Calculated properties

Zn$_8$S$_6$TeSe (No. 6) was studied in r2SCAN0+SOC, where its calculated energy gap equals 3.80 eV.
Within HSE06, CoI$_3$ (No. 148) (external pressure of 3 GPa) is found to have a calculated energy gap of 1.34 eV.
Ag4OBrI (No. 107) was studied in HSE06, where its calculated energy gap equals 0.92 eV.
4Hb-TaS$_2$ (under biaxial strain of +1% in the (0001) plane) was studied in HSE06+D3(BJ), where its calculated energy gap equals 0.00 eV.
Sr$_2$ZnCd$_3$Al$_2$Si$_2$ (No. 5) was studied in mBEEF, where its calculated energy gap equals 0.00 eV.
CdMn$_2$SnO$_6$ (No. 146) (cell parameters taken from ZnMn$_2$SnO$_6$) was studied in LDA, where its calculated energy gap equals 0.00 eV.
Within HSE06, CaCo$_2$BP (No. 107) is found to have a calculated energy gap of 0.00 eV.
Within optB88-vdW, zinc-blende AlAs (uniaxial [110] strain of -3%) is found to have a calculated energy gap of 1.31 eV. In experiments on unstrained AlAs (sphalerite, F-43m), the band gap is 2.23 eV (298 K).
palmierite-type Ba$_3$V$_2$O$_8$ (uniaxial [1$\bar{1}$00] strain of +0.75%) was studied in HSE06, where its calculated energy gap equals 5.37 eV. In experiments on unstrained Ba3V2O8 (R-3m), the band gap is 3.8 eV (powder, diffuse reflectance).
Within PBEsol, HfMnCuRh (No. 216) is found to have a calculated energy gap of 0.00 eV.
Within PBE0, BaSe$_3$ (No. 113) (cell parameters taken from BaTe$_3$) is found to have a calculated energy gap of 2.44 eV. Measurements on unstrained BaSe3 (P-421m) find a band gap of 1.6 eV (powder, optical absorption edge).
Within HSE06, Cs$_2$CaO$_2$ (No. 164) is found to have a calculated energy gap of 2.37 eV.
W3Pt (P2/m) was studied in HSE06, where its calculated energy gap equals 0.00 eV.
Within r2SCAN+SOC, Sr$_9$Te$_2$Se (No. 12) (cell parameters taken from Ba$_9$Te$_2$Se) is found to have a calculated energy gap of 0.00 eV.
Within r2SCAN, rock-salt CdS (No. 225) is found to have a calculated energy gap of 0.75 eV. When CdS (wurtzite, P63mc) is measured, the band gap is 2.5 eV (bulk).
Within optB86b-vdW, Cs2Cd2SSe2 (C2/m) is found to have a calculated energy gap of 1.29 eV.
Within vdW-DF-cx, Co$_2$Fe (No. 15) is found to have a calculated energy gap of 0.00 eV.
SrZrPd2 (P4/mmm) (-1.5% biaxial strain in the (001) plane) was studied in HSE06, where its calculated energy gap equals 0.00 eV.
Within HSE06, Sn$_8$S$_3$SeTe$_4$ (No. 166) (cell parameters taken from Pb$_8$S$_3$SeTe$_4$) is found to have a calculated energy gap of 0.25 eV.
ScIrRhAl (I-4m2) was studied in HSE06, where its calculated energy gap equals 0.00 eV.
CsRbWF6 (P3m1) was studied in r2SCAN, where its calculated energy gap equals 0.00 eV.
Mg$_7$Se$_2$Te$_5$ (No. 160) (under +5.4% shear between [11$\bar{2}$0] and [0001]) was studied in CAM-B3LYP (remark: doubtful: the k-mesh, or the interpolation on it, may be too coarse), where its calculated energy gap equals 7.67 eV.
Within r2SCAN, Ga$_2$B$_4$As$_3$N$_3$ (No. 156) is found to have a calculated energy gap of 0.00 eV.
TiTaCu2 (P-6m2) was studied in rev-vdW-DF2, where its calculated energy gap equals 0.00 eV.